Computed values

vacancy-ordered double perovskite cesium tin(IV) chloride was studied in HSEsol, where its volume equals 31.2 Å³ per atom. As measured, it has a volume of 30.97 Å³/atom (diffraction). FeOCl-type hafnium nitride bromide was studied in HSE06, where its volume equals 23.4 Å³ per atom. In the lab, it shows a volume of 21.12 Å³/atom (diffraction). LaLu(BO3)2 (space group P21/m, No. 11) was studied in GGA-PBE, where its volume equals 12.0 Å³ per atom. Within r²SCAN, LaReO2N (space group Pnma, No. 62) is found to have a volume of 12.6 Å³ per atom. BaZn(CO3)2 (space group R-3c, No. 167) was studied in r²SCAN, where its volume equals 12.4 Å³ per atom. CsLi2CoH6 (space group Cmmm) was studied in GGA-PBE, where its volume equals 13.0 Å³ per atom. Within GGA-PBE, TbBi2O4I (space group P4/mmm, No. 123) is found to have a volume of 19.1 Å³ per atom. Experiment gives it a volume of 18.33 Å³/atom (diffraction). chromium(II,III) fluoride (Cr2F5) (space group C2/m, No. 12) was studied in r²SCAN+U, where its volume equals 14.4 Å³ per atom. When Cr2F5 (C2/c) is measured, the volume is 12.87 Å³/atom (diffraction). Within GGA-PBE, MgMnO2(OH)2 (space group Fdd2) is found to have a volume of 7.9 Å³ per atom. Within HSEsol, NaCuBe2As2 (space group P-3m1) is found to have a volume of 15.5 Å³ per atom. the cobalt nitride Co8N (space group P4/mmm, No. 123) was studied in r²SCAN, where its volume equals 10.4 Å³ per atom. Within r²SCAN, LiGeN2 (space group Pna21, No. 33) is found to have a volume of 11.6 Å³ per atom. Within r²SCAN, cesium hexafluoroiridate(IV) (Cs2IrF6) (space group P-3m1, No. 164) is found to have a volume of 18.7 Å³ per atom. Measurements on Cs2IrF6 (P-3m1) find a volume of 18.78 Å³/atom (296 K, diffraction). Within GGA-PBE, Sc2CoNiGa2 intermetallic (space group Pmc21, No. 26) is found to have a volume of 15.7 Å³ per atom. the yttrium copper arsenide YCu2As2 (space group I4/mmm, No. 139) was studied in r²SCAN, where its volume equals 17.5 Å³ per atom. MnAu2 (space group Cmmm) was studied in GGA-PBE, where its volume equals 17.8 Å³ per atom. Within r²SCAN+rVV10, Ta7Co4B7Te2 (space group Cm) is found to have a volume of 13.1 Å³ per atom. Within GGA-PBE, Nb2Fe4Co7 (space group R-3m) is found to have a volume of 12.2 Å³ per atom. Within r²SCAN, Cs5Pb2F9 (space group R32) is found to have a volume of 26.3 Å³ per atom. the palladium platinum bromide PdPtBr4 (space group P-4n2, No. 118) (no spin) was studied in r²SCAN+rVV10, where its volume equals 27.2 Å³ per atom. Lu13Ni2Al4 intermetallic (space group Immm, No. 71) (no spin) was studied in r²SCAN, where its volume equals 24.8 Å³ per atom. sodium yttrium carbonate (NaY(CO3)2) (space group R-3c, No. 167) was studied in r²SCAN, where its volume equals 12.0 Å³ per atom. Li2YbSn (space group Fm-3m) was studied in r²SCAN, where its volume equals 20.1 Å³ per atom. Within r²SCAN+U, titania (TiO2) (space group Im-3m, No. 229) is found to have a volume of 28.7 Å³ per atom. In the lab, TiO2 (P42/mnm) shows a volume of 10.40 Å³/atom (diffraction). the barium vanadium oxide BaV4O9 (space group P2/c, No. 13) was studied in r²SCAN+U, where its volume equals 12.0 Å³ per atom. Measurements on it find a volume of 11.66 Å³/atom (100 K, diffraction). the gadolinium platinum sulfide Gd2Pt5S8 (space group P-4m2, No. 115) was studied in r²SCAN, where its volume equals 19.5 Å³ per atom. Y4Ni2TlGe4 (space group C2/m) was studied in r²SCAN, where its volume equals 20.0 Å³ per atom. Within r²SCAN, Tl2ZnSiTe4 (space group I-42m, No. 121) is found to have a volume of 31.4 Å³ per atom. the rubidium neodymium selenide RbNdSe2 (space group R-3m, No. 166) was studied in r²SCAN+rVV10, where its volume equals 32.3 Å³ per atom. In experiments on it, the volume is 31.93 Å³/atom (153 K, diffraction). Within GGA-PBE, CaAl2Si2-type BaCd2As2 is found to have a volume of 28.2 Å³ per atom. Within r²SCAN, TcMn6Ir6 intermetallic (space group Immm, No. 71) is found to have a volume of 13.8 Å³ per atom. Within r²SCANh, the lithium niobium sulfide Li3NbS4 (space group I-42m, No. 121) is found to have a volume of 21.7 Å³ per atom.